Computed values

* HfC (hafnium monocarbide) (P3m1): DFT-LDA calculated band gap 0.00 eV
* ZrAs₂ (zirconium diarsenide) (Pnma), under +2.25% shear between [100] and [010]: r2SCAN meta-GGA calculated band gap 0.00 eV
* AlInAs₂ (F4̄3m): PBE+D3(BJ) calculated band gap 0.69 eV
* Pb₂ZrTiO₆ (PZT 50/50) (Pmm2), uniaxially strained by -1.5% along [010]: PBEsol0 calculated band gap 4.03 eV
* diopside (calcium magnesium metasilicate): DFT (PBE) calculated band gap 5.00 eV
* HfOHCl (Pmm2): BLYP calculated band gap 0.00 eV
* AlGaIn₂O₆ (Cm), -1.2% equibiaxial strain in (100): HSE06@PBE calculated band gap 3.40 eV
* Al₂NP (P6̄m2): DFT (PBE) calculated band gap 0.00 eV
* Ge₃S₄Se₂, freestanding sheet, with the lattice vectors of Sn₃S₄Se₂: HSE06@PBE calculated band gap 1.12 eV
* ReLa₃O₈ (Cmcm), uniaxial [100] strain of +1%, laterally clamped: PW91 calculated band gap 1.88 eV
* fluorite-type SrCl2 (Fm-3m), +1% biaxial strain in the (001) plane: GW (G₀W₀@PBE) calculated band gap 7.51 eV [measured: unstrained SrCl2 (Fm-3m): band gap 7.5 eV]
* MgGeN₂ (magnesium germanium nitride) (R3̄m), +2% equibiaxial strain in (0001): DFT (PBEsol) calculated band gap 2.08 eV [measured: MgGeN2 (Pna21): band gap 4.28 eV (film, optical transmittance)]
* TaSe₂ (tantalum diselenide), freestanding sheet: PBE+rVV10L calculated band gap 0.00 eV
* 1T-HfS2 (P-3m1), -2% biaxial strain in the (0001) plane: GW (G₀W₀@PBE) calculated band gap 1.68 eV [measured: unstrained HfS2 (P-3m1): band gap 1.96 eV]
* SnRu₄Si₃ (R3), with the lattice vectors of Ru₄GeSi₃: r2SCAN meta-GGA (remark: doubtful: the gap is so narrow that the bands may be crossed or inverted) calculated band gap 0.05 eV
* MoNbSe₂Te₂ (P6̄m2): PBE+rVV10L calculated band gap 0.00 eV
* SnMgK₂O₄ (F4̄3m): HSE06@PBE calculated band gap 3.32 eV
* GeSc₂Se₂Te₂ (Imm2): HSE06 hybrid DFT calculated band gap 0.98 eV
* LuYLa₂O₆ (P3m1): WC calculated band gap 3.39 eV
* MoSSe (P6₃mc), uniaxially strained by +1.6% along [11̄00]: HSE06@PBE (remark: doubtful: the k-points may have missed a band edge, or a crossing of bands) calculated band gap 1.10 eV [measured: MoSSe (Janus 1H monolayer, P3m1): optical gap 1.75 eV (monolayer, 77 K, photoluminescence)]
* PbMg₇Se₆Te₂ (Amm2), uniaxial [001] strain of +2.4%, laterally clamped: HSE06@PBE calculated band gap 2.42 eV
* 2H-SnS2 (P-3m1): GW (G₀W₀@LDA) calculated band gap 2.12 eV [measured: band gap 2.2 eV (2H, indirect)]
* NbHfSr₂O₆ (I4/m), -2.25% biaxial (100) strain at constant perpendicular cell length: r2SCAN meta-GGA calculated band gap 0.00 eV
* Mo2S2SeTe (P3m1), -1% uniaxial strain along [0001]: PBE+D3(BJ) calculated band gap 0.27 eV